Calculated properties

## tetragonal TiMo$_2$Ru$_3$ (space group No. 123)
PBEsol results
stiffness matrix element C33: 386.7 GPa
stiffness matrix element C44: 118.7 GPa
Poisson's ratio (Voigt–Reuss–Hill average): 0.327
longitudinal wave speed c$_L$ in a polycrystal: 6.345 km s⁻¹
isotropic aggregate V$_S$: 3.220 km s⁻¹
θ$_D$ from the mean sound velocity: 442.6 K

## rhombohedral LiAlSn$_2$O$_6$ (space group No. 146)
PBEsol results
stiffness matrix element C33: 234.0 GPa
stiffness matrix element C44: 86.46 GPa
Poisson's ratio (Voigt–Reuss–Hill average): 0.238
longitudinal wave speed c$_L$ in a polycrystal: 6.741 km s⁻¹
isotropic aggregate V$_S$: 3.953 km s⁻¹
θ$_D$ from the mean sound velocity: 593.8 K

## hexagonal Mn$_2$N (space group No. 194)
HSE06 results
stiffness matrix element C33: 743.5 GPa
stiffness matrix element C44: 201.9 GPa
Poisson's ratio (Voigt–Reuss–Hill average): 0.222
longitudinal wave speed c$_L$ in a polycrystal: 8.662 km s⁻¹
isotropic aggregate V$_S$: 5.176 km s⁻¹
θ$_D$ from the mean sound velocity: 836.5 K

## tetragonal Ba$_2$CoAgC (space group No. 123)
HSE06 results
stiffness matrix element C33: 217.0 GPa
stiffness matrix element C44: 8.36 GPa
Poisson's ratio (Voigt–Reuss–Hill average): 0.313
longitudinal wave speed c$_L$ in a polycrystal: 3.677 km s⁻¹
isotropic aggregate V$_S$: 1.917 km s⁻¹
θ$_D$ from the mean sound velocity: 218.4 K

## tetragonal BaIr$_2$Sb$_2$ (space group No. 139)
PBEsol results
stiffness matrix element C33: 80.69 GPa
stiffness matrix element C44: 32.43 GPa
Poisson's ratio (Voigt–Reuss–Hill average): 0.291
longitudinal wave speed c$_L$ in a polycrystal: 3.453 km s⁻¹
isotropic aggregate V$_S$: 1.873 km s⁻¹
θ$_D$ from the mean sound velocity: 215.3 K

## zircon-type YVO$_4$
PBEsol results
stiffness matrix element C33: 316.1 GPa
stiffness matrix element C44: 45.88 GPa
Poisson's ratio (Voigt–Reuss–Hill average): 0.337
longitudinal wave speed c$_L$ in a polycrystal: 6.927 km s⁻¹
isotropic aggregate V$_S$: 3.438 km s⁻¹
θ$_D$ from the mean sound velocity: 486.7 K
expt.: C33 = 313.7 GPa (zircon, 300 K, ultrasonic), C44 = 48.3 GPa; YVO4 (I41/amd): Poisson's ratio = 0.33 (single crystal, Nd-doped)

## Ti4AuC2S (space group P-6m2)
PBEsol results
stiffness matrix element C33: 336.2 GPa
stiffness matrix element C44: 62.58 GPa
Poisson's ratio (Voigt–Reuss–Hill average): 0.304
longitudinal wave speed c$_L$ in a polycrystal: 6.378 km s⁻¹
isotropic aggregate V$_S$: 3.386 km s⁻¹
θ$_D$ from the mean sound velocity: 481.3 K

## tetragonal Sc$_2$ZrZn (space group No. 123)
HSE06 results
stiffness matrix element C33: 112.8 GPa
stiffness matrix element C44: 73.30 GPa
Poisson's ratio (Voigt–Reuss–Hill average): 0.230
longitudinal wave speed c$_L$ in a polycrystal: 5.462 km s⁻¹
isotropic aggregate V$_S$: 3.236 km s⁻¹
θ$_D$ from the mean sound velocity: 383.5 K

## Sc3Pd2Al3Si (space group P-62m)
PBEsol results
stiffness matrix element C33: 146.6 GPa
stiffness matrix element C44: 68.65 GPa
Poisson's ratio (Voigt–Reuss–Hill average): 0.273
longitudinal wave speed c$_L$ in a polycrystal: 6.220 km s⁻¹
isotropic aggregate V$_S$: 3.478 km s⁻¹
θ$_D$ from the mean sound velocity: 446.4 K

## trigonal CsScCdCl$_6$ (space group No. 149)
LDA results
stiffness matrix element C33: 18.78 GPa
stiffness matrix element C44: 8.77 GPa
Poisson's ratio (Voigt–Reuss–Hill average): 0.364
longitudinal wave speed c$_L$ in a polycrystal: 3.083 km s⁻¹
isotropic aggregate V$_S$: 1.427 km s⁻¹
θ$_D$ from the mean sound velocity: 152.4 K

## rhombohedral Mg$_2$Sc$_2$Cu$_3$ (space group No. 166)
PBEsol results
stiffness matrix element C33: 114.9 GPa
stiffness matrix element C44: 30.35 GPa
Poisson's ratio (Voigt–Reuss–Hill average): 0.319
longitudinal wave speed c$_L$ in a polycrystal: 4.934 km s⁻¹
isotropic aggregate V$_S$: 2.544 km s⁻¹
θ$_D$ from the mean sound velocity: 327.3 K

## TaSiP (space group P4/nmm)
rev-vdW-DF2 results
stiffness matrix element C33: 413.2 GPa
stiffness matrix element C44: 90.05 GPa
Poisson's ratio (Voigt–Reuss–Hill average): 0.234
longitudinal wave speed c$_L$ in a polycrystal: 6.153 km s⁻¹
isotropic aggregate V$_S$: 3.627 km s⁻¹
θ$_D$ from the mean sound velocity: 482.8 K